crystal & symmetry & theory & volume [Å³ per atom] & experimental value \\
\hline
AgTeO3 & P21/c & r2SCAN meta-GGA & 15.1 & - \\
ordered Ba$_{0.5}$Sr$_{0.5}$Zn & P4/mmm & r2SCAN meta-GGA & 31.5 & - \\
Fe3Co & Imma & r2SCAN meta-GGA & 11.5 & - \\
VFeCoGe & F$\bar{4}$3m & r2SCAN meta-GGA & 11.7 & - \\
Na$_4$CrV$_3$O$_8$ & C2/m & r²SCAN+U & 10.4 & - \\
Ba$_2$AuAl$_6$Si$_4$ & R$\bar{3}$m & r2SCAN meta-GGA & 22.8 & - \\
Cs2AcPuS4 & P2/m & r²SCAN+rVV10 & 32.5 & - \\
Ag$_4$Mg$_2$F$_9$ & C2/c & r2SCAN meta-GGA & 13.9 & - \\
Y$_5$Co$_2$ & C2/c & r2SCAN meta-GGA & 25.4 & - \\
Cu$_{10}$Zn$_4$FeGe$_5$S$_{20}$ & C2 & r2SCAN meta-GGA & 18.5 & - \\
FrGdCdSe$_3$ & Cmcm & r²SCAN+rVV10 & 32.2 & - \\
Y$_2$PdAu$_3$Al$_4$ & P$\bar{4}$m2 & r2SCAN meta-GGA & 19.2 & - \\
Tl4Nb2S11 & P-1 & r²SCAN+rVV10 & 25.4 & volume 25.44 Å³/atom (diffraction) \\
NbVPd$_{14}$ & P4/mmm & r2SCAN meta-GGA & 14.9 & - \\
KInPuCl$_5$ & P$\bar{1}$ & r²SCAN+U & 33.8 & - \\
Y$_5$AgAu$_4$ & P4/mmm & r2SCAN meta-GGA & 23.2 & - \\
holmium digallide & P6/mmm & r2SCAN meta-GGA & 20.4 & volume 20.51 Å³/atom (diffraction) \\
Ca8Rh2Ge & Cm & r2SCAN meta-GGA & 29.7 & - \\
Mg$_5$InGa & C2/c & r2SCAN meta-GGA & 22.0 & - \\
Ca$_2$Sn$_2$Se$_5$ & Cmc2$_1$ & r²SCAN+rVV10 & 27.1 & - \\
La$_3$AgGa & Cmcm & r2SCAN meta-GGA & 29.7 & - \\
KAuSe & Cmcm & r²SCAN+rVV10 & 28.5 & volume 29.27 Å³/atom (diffraction) \\
BaCaZn & I4mm & r2SCAN meta-GGA & 36.5 & - \\
DyAcPdTe3 & P21/m & r²SCAN+rVV10 & 30.1 & - \\
Mg2Pt3Al & Cmmm & r2SCAN meta-GGA & 15.1 & - \\
half-Heusler MgAuSn & - & r2SCAN meta-GGA & 22.2 & volume 21.95 Å³/atom (diffraction) \\
LaYAu$_2$Ga$_2$ & P$\bar{3}$m1 & r2SCAN meta-GGA & 22.3 & - \\
Ag2MnFe2(PO4)3 & C2/c & r²SCAN+U & 11.4 & - \\
C$_{24}$H$_{22}$Cu$_2$I$_2$N$_4$ & P$\bar{1}$ & r²SCAN+rVV10 & 10.3 & - \\
Ag$_3$HgF$_7$ & Cm & r2SCAN meta-GGA & 15.2 & - \\
Nb$_4$SiBi$_2$ & I4/mcm & r2SCAN meta-GGA & 20.0 & - \\
KNaReH$_9$ & Pnma & r2SCAN meta-GGA & 10.3 & - \\